## D022 NbAl3
DFT-PBEsol results
remark: without LO-TO splitting
highest phonon wavenumber at q = 0 (without LO–TO splitting): 361 1/cm

## CoNiSi4 in P4/mmm, tetragonal
DFT-PBEsol results
remark: without LO-TO splitting
highest phonon wavenumber at q = 0 (without LO–TO splitting): 429 1/cm

## c-BAs, (001)-plane biaxial strain: -1.6%
RPBE results
remark: without LO-TO splitting
highest phonon wavenumber at q = 0 (without LO–TO splitting): 685 1/cm
experiment: unstrained BAs (zinc blende, F-43m): highest zone-centre phonon 698 cm⁻¹ (single crystal, 294 K, Raman spectroscopy)

## zinc-blende GaN, ε_[111] = +1%, uniaxial
Stillinger-Weber (force field) results
remark: without LO-TO splitting
highest phonon wavenumber at q = 0 (without LO–TO splitting): 863 1/cm
experiment: unstrained GaN (F-43m): highest zone-centre phonon 552 cm⁻¹

## Mg2ZnCl6 in C2/m, monoclinic, (001)-plane biaxial strain: -2%
PBE+D3(BJ) results
remark: without LO-TO splitting
highest phonon wavenumber at q = 0 (without LO–TO splitting): 346 1/cm

## AgNiSn2 in P-3m1, trigonal
DFT-PBEsol results
remark: without LO-TO splitting
highest phonon wavenumber at q = 0 (without LO–TO splitting): 222 1/cm

## zinc-blende GeC
DFT-PBE results
remark: without LO-TO splitting
highest phonon wavenumber at q = 0 (without LO–TO splitting): 646 1/cm

## LiOH in P4/nmm, tetragonal
DFT (LDA) results
remark: without LO-TO splitting
highest phonon wavenumber at q = 0 (without LO–TO splitting): 3797 1/cm
experiment: highest zone-centre phonon 3678 cm⁻¹ (powder, infrared absorption)

## InGaP2 in P3m1, trigonal, +1.6% equibiaxial strain in (0001), other strain components zero
PET-OMat-S (machine-learned potential) results
remark: without LO-TO splitting
highest phonon wavenumber at q = 0 (without LO–TO splitting): 330 1/cm
experiment: unstrained InGaP2 (alloy, F-43m): highest zone-centre phonon 372 cm⁻¹ (infrared transmission)

## La2TiInO6 in P4/mmm, tetragonal
MACE-MPA-0 (machine-learned potential) results
remark: without LO-TO splitting
highest phonon wavenumber at q = 0 (without LO–TO splitting): 780 1/cm

## La5Sn3 in P63/mcm, hexagonal
DFT-PBE results
remark: without LO-TO splitting
highest phonon wavenumber at q = 0 (without LO–TO splitting): 131 1/cm

## AuScTe2 in P-3m1, trigonal
PET-OMat-S (machine-learned potential) results
remark: without LO-TO splitting
highest phonon wavenumber at q = 0 (without LO–TO splitting): 187 1/cm

## SiGe in Pmma, orthorhombic, (010)-plane biaxial strain: -2%
Tersoff (force field) results
remark: without LO-TO splitting
highest phonon wavenumber at q = 0 (without LO–TO splitting): 542 1/cm
experiment: Si0.5Ge0.5 (diamond-type random alloy, Fd-3m): highest zone-centre phonon 490 cm⁻¹ (film, 300 K, Raman scattering)

## AgO in P42/mmc, tetragonal
DFT-PBEsol results
remark: without LO-TO splitting
highest phonon wavenumber at q = 0 (without LO–TO splitting): 482 1/cm

## BN in P-6m2, hexagonal, under 1 GPa
GFN1-xTB (tight binding) results
remark: without LO-TO splitting
highest phonon wavenumber at q = 0 (without LO–TO splitting): 1260 1/cm
experiment: BN (hexagonal, AA' stacking, P63/mmc) at ambient pressure: highest zone-centre phonon 1367 cm⁻¹ (infrared spectroscopy)

## TiO2 in Pa-3, on the lattice of SnO2
DFT-PBE results
remark: without LO-TO splitting
highest phonon wavenumber at q = 0 (without LO–TO splitting): 508 1/cm
experiment: unstrained TiO2 (rutile, P42/mnm): highest zone-centre phonon 826 cm⁻¹ (B2g, highest Raman-active mode)

## SrPbTi2O6 in Imm2, orthorhombic
DFT-PBEsol results
remark: without LO-TO splitting
highest phonon wavenumber at q = 0 (without LO–TO splitting): 814 1/cm

## orthorhombic BaI2 in Pnma
DFT-PBEsol results
remark: without LO-TO splitting
highest phonon wavenumber at q = 0 (without LO–TO splitting): 122 1/cm

## ScBi2FeO6 in R3, rhombohedral, ε_[0001] = -1.5%, uniaxial
PET-OMat-S (machine-learned potential) results
remark: not the ground state; without LO-TO splitting
highest phonon wavenumber at q = 0 (without LO–TO splitting): 636 1/cm

## NaPt2 in Fd-3m, cubic, in the unit cell of NaAg2
DFT-PBE results
remark: without LO-TO splitting
highest phonon wavenumber at q = 0 (without LO–TO splitting): 142 1/cm

## HfGeO4 in Cmmm, orthorhombic, in the unit cell of TiGeO4
PBE+U results
remark: without LO-TO splitting
highest phonon wavenumber at q = 0 (without LO–TO splitting): 889 1/cm

## Zn2SSe in P3m1, trigonal, ε_[11-20] = +1%, uniaxial
Stillinger-Weber (force field) results
remark: without LO-TO splitting
highest phonon wavenumber at q = 0 (without LO–TO splitting): 444 1/cm

## YAl3Ga2N6 in P3m1, trigonal, -3.6% equibiaxial strain in (0001), other strain components zero
PET-OMat-S (machine-learned potential) results
remark: without LO-TO splitting
highest phonon wavenumber at q = 0 (without LO–TO splitting): 776 1/cm

## hexagonal close-packed Ag, (0001)-plane biaxial strain: +1.5%
PET-OMat-S (machine-learned potential) results
remark: without LO-TO splitting
highest phonon wavenumber at q = 0 (without LO–TO splitting): 161 1/cm